We ran DFT-r2SCAN on AlIr<sub>6</sub>Ti<sub>5</sub> (Immm) and found that its DOS near E<sub>F</sub> (about ±0.4 eV) is 0.575 states/eV per atom, its modulus of rigidity (Hill average) is 107.8 GPa, its VRH Young's modulus is 282.2 GPa, its Hill-averaged Poisson ratio is 0.309, its longitudinal acoustic velocity (polycrystalline average) is 5.389 km s⁻¹ and its transverse sound velocity v<sub>t</sub> of the polycrystalline aggregate is 2.833 km s⁻¹.
When CuK<sub>2</sub>C<sub>2</sub>O<sub>6</sub> (Fdd2) (at 9 GPa) is calculated with HISS, the theoretical electronic band gap is 5.0 eV.
When Sn<sub>3</sub>Pt<sub>2</sub>IrRu<sub>3</sub>Ti<sub>3</sub> (Imm2) (uniaxially strained by +1.5% along [100]) is calculated with DFT-r2SCAN (remark: doubtful: the average over energy may be far from the value at the Fermi level itself, and can even change the other way), the DOS near E<sub>F</sub> (about ±0.4 eV) is 0.326 states/eV per atom.
We ran DFT-HSE06 on CuPtWNb (Pmm2) (at 4 GPa) and found that its theoretical electronic band gap is 0.0 eV.
When AlScAgLiS<sub>4</sub> (I-4) (at the lattice parameters of LiAgAlGaS<sub>4</sub>) is calculated with DFT (LDA), the theoretical electronic band gap is 2.3 eV.
We ran DFT-HSE06 on Tl<sub>3</sub>K<sub>3</sub>H<sub>4</sub>F<sub>2</sub> (C2) (at the lattice parameters of Cs<sub>3</sub>K<sub>3</sub>H<sub>4</sub>F<sub>2</sub>) and found that its theoretical minimum vertical band gap is 1.255 eV.
When In<sub>2</sub>CuAgS<sub>4</sub> (I-42m) (under +3.38% shear between [001] and [110]) is calculated with PET-MAD-S 1.6 (machine-learned potential), the strain energy per atom is 2.072 meV/atom and the tangential stress is 0.884 GPa.
When CrCo3 (Pm-3m) is calculated with DFT-r2SCAN, the elastic stiffness constant C<sub>44</sub> is 208.0 GPa, the Hill-averaged Poisson ratio is 0.262, the longitudinal acoustic velocity (polycrystalline average) is 7.416 km s⁻¹, the transverse sound velocity v<sub>t</sub> of the polycrystalline aggregate is 4.211 km s⁻¹ and the Debye temperature from elastic constants is 643.2 K.
When cadmium selenide (P6<sub>3</sub>/mmc) (C2/m starting geometry) is calculated with rev-vdW-DF2, the volume per atom is 28 Å^3/atom. As measured, CdSe (P63mc) has a volume of 28.05 Å³/atom (diffraction).
We ran WC on titanium monotelluride (P-6m2) and found that its DOS near E<sub>F</sub> (about ±0.2 eV) is 0.349 states/eV per atom and its Fermi-surface average of v<sub>F</sub> is 1.937 10⁵ m/s.
When SrAgCl6 (R-3m) is calculated with DFT (LDA) (remark: doubtful: it relaxed to a cell whose proportions differ from the given one's by over 8%; without LO-TO splitting), the highest optical phonon frequency at Γ is 305 cm-1.
When SnTi<sub>3</sub>Zr<sub>3</sub>Hf (P3m1) is calculated with PET-MAD-S 1.6 (machine-learned potential), the elastic stiffness constant C<sub>11</sub> is 87.59 GPa, the elastic stiffness constant C<sub>12</sub> is 137.8 GPa, the elastic stiffness constant C<sub>13</sub> is 64.37 GPa, the elastic stiffness constant C<sub>33</sub> is 164.8 GPa and the elastic stiffness constant C<sub>44</sub> is 29.25 GPa.